DFT results

double perovskite Ba2MnWO6 [Fm-3m] by r2SCAN+U -> largest atomic moment 4.24 μB, magnetisation 0.00 T, lead of parallel spins over the best other order -8 meV per magnetic atom [experiment: ordered moment 4.5 μB (cubic double perovskite, for Mn, 2 K, neutron powder diffraction)]
MnTiO4 [Cmmm] by r²SCAN -> largest atomic moment 2.49 μB, magnetisation 0.00 T, lead of parallel spins over the best other order -11 meV per magnetic atom
Bi2NiMnO6 [P21/c] by r2SCAN+U -> largest atomic moment 2.73 μB, magnetisation 0.50 T, lead of parallel spins over the best other order 17.6 meV per magnetic atom [experiment: Bi2NiMnO6 (C2): saturation moment per atom 0.4 μB (bulk)]
hexagonal V3MoN4 [P63/mmc] by r²SCAN -> largest atomic moment 1.12 μB, magnetisation 0.00 T, size of the spin polarisation at Fermi level 0.00 %, lead of parallel spins over the best other order -100 meV per magnetic atom
triclinic Cu5TaO6 [P-1] by r2SCAN+U -> largest atomic moment 0.68 μB, magnetisation 0.00 T, lead of parallel spins over the best other order -4 meV per magnetic atom
K2BiIrO6 [Fm-3m] by r²SCAN -> largest atomic moment 0.78 μB, magnetisation 0.16 T, size of the spin polarisation at Fermi level 93 %, lead of parallel spins over the best other order 31 meV per magnetic atom
rhombohedral Ba2Pr7P6 [R-3m] by r2SCAN+rVV10 (remark: 4f moments left out) -> largest atomic moment 0.22 μB, magnetisation 0.00 T, size of the spin polarisation at Fermi level 0.00 %, lead of parallel spins over the best other order -11 meV per magnetic atom
tetragonal AgCrOF4 [P4/n] by r²SCAN -> largest atomic moment 0.79 μB, magnetisation 0.00 T, lead of parallel spins over the best other order -1 meV per magnetic atom
RuVO4 [Pc] by r²SCAN -> largest atomic moment 0.44 μB, magnetisation 0.00 T, size of the spin polarisation at Fermi level 0.00 %, lead of parallel spins over the best other order -11.8 meV per magnetic atom
tetragonal Fe3Ni2 [I4/mmm] by r²SCAN (remark: the magnetic order is undecided) -> largest atomic moment 2.95 μB, magnetisation 2.00 T, size of the spin polarisation at Fermi level 71 %, lead of parallel spins over the best other order 2 meV per magnetic atom [experiment: Fe0.6Ni0.4 (alloy, Fm-3m): ordered moment 2.44 μB (polycrystal, for Fe, 298 K, disordered, neutron scattering); Fe0.6Ni0.4 (alloy, L1_0, P4/mmm): saturation magnetisation 1.847 T (film)]
Li3Ti4O8 [Pmm2] by r²SCAN -> largest atomic moment 0.32 μB, magnetisation 0.01 T, size of the spin polarisation at Fermi level 1 %, lead of parallel spins over the best other order -4 meV per magnetic atom
monoclinic Ge2V2O7 [C2/c] by r2SCAN+U -> largest atomic moment 1.45 μB, magnetisation 0.00 T, lead of parallel spins over the best other order -3 meV per magnetic atom